Simulation summary

[GFN1-xTB (tight binding)] trigonal ordered In0.75Ga0.25N [P3m1], +1.6% uniaxial strain along [0001], other dimensions held: strain energy = 1.918 meV per atom, uniaxial stress σ (positive in tension) = 2.356 GPa
[GGA-PBEsol] cubic Ho3YN4 [Pm-3m]: maximum atom-resolved spin moment = 3.856 μB
[GGA-PBEsol] beta-quartz SiO2: mean atomic volume = 14 Å^3/atom; vs expt.: volume 13.23 Å³/atom (diffraction)
[GGA-PBEsol] Hf2SnGeO8 [Cmmm]: incompressibility = 217 GPa
[rigid-ion Morse (force field)] Mg2SiO4 [Pbam]: mean atomic volume = 9 Å^3/atom; vs expt.: Mg2SiO4 (Pnma): volume 10.34 Å³/atom (diffraction)
[GGA-PBE] cubic NbFeCaBaO6 [F-43m], on the lattice of SrCaFeNbO6 (remark: doubtful): DOS near E_F (about ±0.2 eV) = 0.178 states/eV per atom, spin polarization near E_F = 7.53 %, maximum atom-resolved spin moment = 3.712 μB
[GGA-PBEsol] rhombohedral LiKSb2F12 [R-3m] (remark: doubtful): hole eff. mass (directional harmonic avg.) = 6.748 m_0
[GW (G0W0 from PBEsol)] WMoTe4 [P-6m2]: theoretical minimum direct band gap = 1.223 eV
[r²SCAN] tetragonal GeSc2Se2Te2 [I-4m2], -0.8% biaxial strain in the (001) plane: out-of-plane strain ε_⊥ for the (001) orientation = 0.183 %
[GGA-PBEsol] In3Ga2AlP6 [Cm]: effective mass of electrons = 0.16 m_0
[r2SCAN+D3(BJ)] trigonal Al2Ga6TeSe7 [P3m1]: effective mass of electrons = 0.46 m_0
[PBEsol+SOC] tetragonal MoNi [P4/mmm]: DOS near E_F (about ±0.2 eV) = 1.094 states/eV per atom, ⟨v_F⟩ = 3.897 10⁵ m/s
[GGA-PBEsol] hexagonal close-packed Sr: DOS near E_F (about ±0.2 eV) = 1.530 states/eV per atom, Hill-averaged shear modulus G_H = 6.75 GPa, aggregate Young's modulus Y (VRH) = 17.11 GPa, E − E_fcc = 11.68 meV per atom, ν (Hill average) = 0.268, v_L (polycrystal) = 2.765 km s⁻¹; vs expt.: Sr (Fm-3m): shear modulus 6.03 GPa, longitudinal speed of sound 2.7 km/s; Sr (fcc, Fm-3m): Young's modulus 15.7 GPa (300 K, annealed), Poisson's ratio 0.28 (polycrystal)
[GGA-PBE] monoclinic GeHf2N4 [P2_1/m], at 5 GPa: theoretical minimum direct band gap = 1.674 eV
[r²SCAN] trigonal Ge2SbGaTe5 [P3m1], -4.5% biaxial strain in the (0001) plane, other dimensions held (remark: doubtful): DOS near E_F (about ±0.2 eV) = 0.315 states/eV per atom
[MACE-MPA-0 (machine-learned potential)] trigonal ordered Mg0.25Zn0.75O [P3m1]: incompressibility = 128 GPa
[MACE-MPA-0 (machine-learned potential)] rhombohedral InAgO2 [R-3m]: E_form = -1.1 eV per atom
[PBEsol+D3(BJ)] β-Cu2P2O7, at 12 GPa: DOS near E_F (about ±0.4 eV) = 0.252 states/eV per atom, spin polarization near E_F = -43.29 %, maximum atom-resolved spin moment = 0.621 μB
[PBE+D3(BJ)] hexagonal GaN [P-6m2]: E_form = 0.3 eV per atom; vs expt.: GaN (P63mc): formation enthalpy -100 kJ/mol
[GGA-PBEsol] monoclinic VTaS5 [Pm]: mean atomic volume = 20 Å^3/atom
[PET-OMAD-S (machine-learned potential)] orthorhombic ordered In0.8Ga0.2Sb [Imm2]: lowest optical phonon frequency at Γ (imaginary shown as negative) = 34.05 cm-1
[PBE+D3(BJ)] monoclinic Ag4NaBr5 [C2/m]: theoretical band gap = 1.1 eV
[HSE06@PBE] Zr3GeO8 [I-42m]: theoretical band gap = 6.1 eV
[EAM (force field)] orthorhombic NiPtCoFe [Pmmm], at 6 GPa: mean atomic volume = 11 Å^3/atom